DFT results

Crystal & Space group & Case & experiment & Functional & Remark & Result \\
\hline
CdHgSe2 & Cm & +0.75% biaxial strain in the (001) plane & - & r2SCAN & without LO-TO splitting & highest optical phonon frequency at Γ 179 cm⁻¹ \\
KNaMg2Bi2 & P4mm & - & - & PBEsol & without LO-TO splitting & highest optical phonon frequency at Γ 253 cm⁻¹ \\
BiIn4Sb2Se & I-42m & - & - & LDA & without LO-TO splitting & highest optical phonon frequency at Γ 174 cm⁻¹ \\
α-cristobalite-like CO2 & - & - & CO2 (Pa-3): volume 14.82 Å³/atom (150 K, diffraction) & LDA & - & volume 7.3 A^3/atom \\
AlCdIr2 & P4/mmm & on the lattice of Ir2ZnAl & - & r2SCAN & - & mean nearest-neighbour (NN) spacing 2.557 angstrom; mean distance d_avg of the 8 nearest atoms from the Cd site 2.676 angstrom \\
B5N3Sb2 & Imm2 & - & - & PET-MAD-S 1.6 (machine-learned potential) & - & min. optical phonon freq. at Γ (imag. as negative) 51.57 cm⁻¹ \\
Cs2KCo3Se6 & C2/m & - & - & HSE06 & - & min. optical phonon freq. at Γ (imag. as negative) 49.96 cm⁻¹ \\
MoSSe & Cm & - & - & r2SCAN+D3(BJ) & - & shortest Se–neighbor distance in the first coordination shell 2.526 angstrom; distance from selenium to the furthest atom in its first coordination sphere 2.531 angstrom \\
AsFCl2 & Cm & - & - & rVV10 & without LO-TO splitting & highest optical phonon frequency at Γ 499 cm⁻¹ \\
Cd2Mg3Se5 & R-3m & - & - & HSE06 & - & volume 21.5 A^3/atom \\
tetragonal perovskite TiPbO3 & - & +1% uniaxial strain along [100] & unstrained TiPbO3 (P4mm): volume 12.62 Å³/atom (298 K, diffraction) & PET-OMAD-S (machine-learned potential) & - & volume 12.6 A^3/atom \\
La3HfSc2Ga6 & Cmmm & - & - & vdW-DF2 & doubtful: the cell and its end members may not have kept one structure & E_mix (ref. LaScGa2 and LaHfGa2, both P4/mmm) -1.837 meV/atom \\